Ga4Cl7 (R-3m); DFT-r2SCAN; lattice parameter a: 6.930 angstrom; c-axis length: 42.95 angstrom; ρ: 2.939 g cm⁻³; average nearest-neighbor distance ⟨d_NN⟩: 2.412 angstrom; shortest Cl–X distance (X in the first shell): 2.176 angstrom; longest Cl–neighbour distance in the first coordination sphere: 2.372 angstrom
GeSi6C7 (R3m, #160), at 6 GPa; rev-vdW-DF2; lattice parameter a: 2.800 angstrom; c-axis length: 65.65 angstrom; ρ: 3.636 g cm⁻³; average nearest-neighbor distance ⟨d_NN⟩: 1.770 angstrom; shortest Si–X distance (X in the first shell): 1.776 angstrom; longest Si–neighbour distance in the first coordination sphere: 2.358 angstrom
ε-Ag3Sn (Pmmn), +1.5% biaxial strain in the (001) plane; DFT-PBE; lattice parameter a: 4.962 angstrom; lattice constant b: 6.180 angstrom; c-axis length: 5.130 angstrom; ρ: 9.336 g cm⁻³; average nearest-neighbor distance ⟨d_NN⟩: 2.961 angstrom; shortest Sn–X distance (X in the first shell): 2.970 angstrom [measured: Ag3Sn (Pmmn): a = 4.78, b = 5.968, c = 5.184 Å (diffraction, on the paper's own axes); unstrained Ag3Sn (Cu3Ti type (oP8), Pmmn): density 9.93 g/cm³]
TiSiO4 (P2, #3), +1.5% strain applied along the [001] axis; DFT-PBEsol; lattice parameter a: 5.818 angstrom; lattice constant b: 5.320 angstrom; c-axis length: 9.370 angstrom; ρ: 2.404 g cm⁻³; average nearest-neighbor distance ⟨d_NN⟩: 1.675 angstrom; shortest O–X distance (X in the first shell): 1.624 angstrom
barium aluminum tin oxide (BaAl2SnO6) (P4/mmm, #123); DFT-r2SCAN; lattice parameter a: 3.801 angstrom; c-axis length: 7.379 angstrom; ρ: 6.323 g cm⁻³; average nearest-neighbor distance ⟨d_NN⟩: 2.005 angstrom
tetragonal SnSrO3 (I4/mcm, #140), at 2.5 GPa; DFT-r2SCAN; lattice parameter a: 5.654 angstrom; c-axis length: 8.208 angstrom; ρ: 6.438 g cm⁻³; average nearest-neighbor distance ⟨d_NN⟩: 2.154 angstrom [measured: SnSrO3 (perovskite, Pnma) at ambient pressure: density 6.434 g/cm³ (from unit-cell volume)]
Bi-II; DFT-PBEsol; lattice parameter a: 6.935 angstrom; lattice constant b: 6.056 angstrom; c-axis length: 3.342 angstrom; ρ: 10.74 g cm⁻³; average nearest-neighbor distance ⟨d_NN⟩: 3.178 angstrom; lattice angle β of the conventional cell: 113.0 degrees [measured: Bi (native bismuth, R-3m): density 9.8 g/cm³]
InGa5N6 (Cm), +1% biaxial strain in the (001) plane; DFT-PBE; lattice parameter a: 12.24 angstrom; lattice constant b: 3.306 angstrom; c-axis length: 7.746 angstrom; ρ: 6.014 g cm⁻³; average nearest-neighbor distance ⟨d_NN⟩: 1.984 angstrom; shortest N–X distance (X in the first shell): 1.941 angstrom
Au2Ag3In5Sn2 intermetallic (Cm, #8), under biaxial strain of +1% in the (001) plane; DFT-PBEsol; lattice parameter a: 10.38 angstrom; lattice constant b: 4.569 angstrom; c-axis length: 11.61 angstrom; ρ: 9.707 g cm⁻³; average nearest-neighbor distance ⟨d_NN⟩: 2.859 angstrom; shortest Sn–X distance (X in the first shell): 2.891 angstrom
Sn2GeSiO8 (C2, #5); DFT-PBEsol; lattice parameter a: 7.028 angstrom; lattice constant b: 7.019 angstrom; c-axis length: 7.671 angstrom; ρ: 4.091 g cm⁻³; average nearest-neighbor distance ⟨d_NN⟩: 1.741 angstrom; lattice angle β of the conventional cell: 90.37 degrees
Se5S (P1), -2% uniaxial strain along [001]; r2SCAN+D3(BJ) (remark: doubtful); lattice parameter a: 4.400 angstrom
cubic perovskite SnCsI3, under biaxial strain of -1.6% in the (111) plane; DFT-PBEsol; lattice parameter a: 6.136 angstrom; ρ: 4.549 g cm⁻³; average nearest-neighbor distance ⟨d_NN⟩: 3.311 angstrom; shortest Cs–X distance (X in the first shell): 4.285 angstrom; longest Cs–neighbour distance in the first coordination sphere: 4.393 angstrom; strain along the (111) plane normal: 2.090 % [measured: unstrained SnCsI3 (α, cubic perovskite, Pm-3m): a = 6.219 Å (high-temperature phase, stable above 426 K)]
BeGa2O4 (P21/m), +3.6% biaxial strain in the (001) plane; DFT-PBE; lattice parameter a: 8.120 angstrom; lattice constant b: 3.150 angstrom; c-axis length: 7.702 angstrom; ρ: 4.187 g cm⁻³; average nearest-neighbor distance ⟨d_NN⟩: 1.764 angstrom; shortest Ga–X distance (X in the first shell): 1.835 angstrom
Pb2HfTiO6 (P4/mmm), at 5 GPa; DFT-PBEsol; lattice parameter a: 4.005 angstrom; c-axis length: 7.924 angstrom; ρ: 9.625 g cm⁻³; average nearest-neighbor distance ⟨d_NN⟩: 2.120 angstrom; shortest Pb–X distance (X in the first shell): 2.751 angstrom; longest Pb–neighbour distance in the first coordination sphere: 2.884 angstrom
TiSi2O6 (C222); DFT-PBE; lattice parameter a: 5.200 angstrom; lattice constant b: 9.513 angstrom; c-axis length: 5.874 angstrom; ρ: 2.286 g cm⁻³; average nearest-neighbor distance ⟨d_NN⟩: 1.658 angstrom; shortest Ti–X distance (X in the first shell): 1.815 angstrom
Ni4Ti4Ge7 (I4/mmm); DFT-PBE; lattice parameter a: 12.95 angstrom; c-axis length: 5.111 angstrom
cadmium iron fluoride (CdFeF4) (I4/mcm, #140); PBE+U; lattice parameter a: 5.384 angstrom; c-axis length: 10.81 angstrom
GaIn2Te2Se (Immm, #71); DFT-r2SCAN; lattice parameter a: 4.213 angstrom; lattice constant b: 6.109 angstrom; c-axis length: 12.63 angstrom; ρ: 6.473 g cm⁻³; average nearest-neighbor distance ⟨d_NN⟩: 2.923 angstrom; shortest Se–X distance (X in the first shell): 2.896 angstrom
corundum-type In2O3 (R-3c, #167); DFT-PBE; lattice parameter a: 5.566 angstrom; c-axis length: 14.73 angstrom; ρ: 7.000 g cm⁻³; average nearest-neighbor distance ⟨d_NN⟩: 2.152 angstrom; shortest In–X distance (X any atom): 2.152 angstrom [measured: a = 5.49, c = 14.52 Å (corundum type), density 7.31 g/cm³ (corundum type, calculated from cell)]
Ag3Cu2NiSn2 (R3m), at 12 GPa; DFT-PBEsol; lattice parameter a: 4.356 angstrom; c-axis length: 21.43 angstrom; ρ: 10.57 g cm⁻³; average nearest-neighbor distance ⟨d_NN⟩: 2.608 angstrom; shortest Ag–X distance (X in the first shell): 2.597 angstrom; longest Ag–neighbour distance in the first coordination sphere: 3.172 angstrom
Bi3Se4Br (C2/m), -1.6% uniaxial strain along [010]; DFT-PBEsol; lattice parameter a: 20.60 angstrom; lattice constant b: 3.992 angstrom; c-axis length: 11.99 angstrom; ρ: 7.621 g cm⁻³; average nearest-neighbor distance ⟨d_NN⟩: 2.814 angstrom; shortest Se–X distance (X in the first shell): 2.724 angstrom
molybdenum phosphide (MoP) (P-6m2, #187), under biaxial strain of -1.2% in the (0001) plane; DFT-PBEsol; lattice parameter a: 3.169 angstrom; c-axis length: 3.199 angstrom; ρ: 7.573 g cm⁻³; average nearest-neighbor distance ⟨d_NN⟩: 2.430 angstrom; shortest Mo–X distance (X in the first shell): 2.430 angstrom; longest Mo–neighbour distance in the first coordination sphere: 2.430 angstrom [measured: unstrained MoP (P-6m2): density 7.34 g/cm³; unstrained MoP (hP2, P-6m2): a = 3.23 Å]
Zn2GeSiN4 (Pc, #7), -2.4% strain applied along the [001] axis; DFT-PBEsol; lattice parameter a: 5.125 angstrom; lattice constant b: 6.389 angstrom; c-axis length: 5.210 angstrom; ρ: 5.598 g cm⁻³; average nearest-neighbor distance ⟨d_NN⟩: 1.839 angstrom; shortest Si–X distance (X in the first shell): 1.750 angstrom
ordered Cd0.5Zn0.5S (P-4m2, #115), under biaxial strain of -1.5% in the (001) plane; DFT-PBE; lattice parameter a: 3.939 angstrom; c-axis length: 5.855 angstrom; ρ: 4.421 g cm⁻³; average nearest-neighbor distance ⟨d_NN⟩: 2.413 angstrom; shortest Cd–X distance (X in the first shell): 2.545 angstrom; longest Cd–neighbour distance in the first coordination sphere: 2.545 angstrom
HCoSe2 (Cmcm), at 10 GPa; DFT-r2SCAN; lattice parameter a: 3.441 angstrom; lattice constant b: 14.90 angstrom; c-axis length: 4.653 angstrom; ρ: 6.066 g cm⁻³; average nearest-neighbor distance ⟨d_NN⟩: 2.001 angstrom; shortest H–X distance (X in the first shell): 1.694 angstrom
lead tin titanium oxide (Pb3SnTi2O9) (P4/mmm, #123); DFT-PBE; lattice parameter a: 4.029 angstrom; c-axis length: 12.02 angstrom; ρ: 8.342 g cm⁻³; average nearest-neighbor distance ⟨d_NN⟩: 2.148 angstrom
indium gallium aluminum arsenide (In2Ga3AlAs6) (Cm, #8), under biaxial strain of +0.5% in the (001) plane; DFT-PBEsol; lattice parameter a: 15.31 angstrom; lattice constant b: 4.112 angstrom; c-axis length: 9.749 angstrom; ρ: 5.152 g cm⁻³; average nearest-neighbor distance ⟨d_NN⟩: 2.484 angstrom; shortest In–X distance (X in the first shell): 2.581 angstrom
WPbS3Se (P3m1, #156), at 3 GPa; rev-vdW-DF2; lattice parameter a: 3.445 angstrom; c-axis length: 11.89 angstrom; ρ: 7.694 g cm⁻³; average nearest-neighbor distance ⟨d_NN⟩: 2.583 angstrom
alpha-Fe, at 6 GPa; DFT-PBE; lattice parameter a: 2.810 angstrom; ρ: 8.362 g cm⁻³; average nearest-neighbor distance ⟨d_NN⟩: 2.433 angstrom; shortest Fe–X distance (X in the first shell): 2.433 angstrom; longest Fe–neighbour distance in the first coordination sphere: 2.433 angstrom; volume change: -2.720 % [measured: Fe (bcc, Im-3m) at ambient pressure: a = 2.866 Å (polycrystal, 298 K, high-purity vacuum-melted iron); Fe (α, Im-3m) at ambient pressure: density 7.87 g/cm³]
Ta7Fe6 (R-3m), -0.8% biaxial strain in the (0001) plane; DFT-PBEsol; lattice parameter a: 4.852 angstrom; c-axis length: 26.81 angstrom; ρ: 14.60 g cm⁻³; average nearest-neighbor distance ⟨d_NN⟩: 2.540 angstrom; shortest Ta–X distance (X in the first shell): 2.530 angstrom; longest Ta–neighbour distance in the first coordination sphere: 3.100 angstrom
MnFe2Ni3 intermetallic (P2/m, #10), under biaxial strain of +1% in the (001) plane; DFT-PBE; lattice parameter a: 4.385 angstrom; lattice constant b: 2.617 angstrom; c-axis length: 6.167 angstrom; ρ: 8.047 g cm⁻³; average nearest-neighbor distance ⟨d_NN⟩: 2.489 angstrom; shortest Fe–X distance (X in the first shell): 2.435 angstrom
lithium rhodium nickel oxide (LiRh3Ni2O8) (Cm, #8); PBE+U; lattice parameter a: 10.17 angstrom; lattice constant b: 6.163 angstrom; c-axis length: 5.947 angstrom; lattice angle β of the conventional cell: 124.0 degrees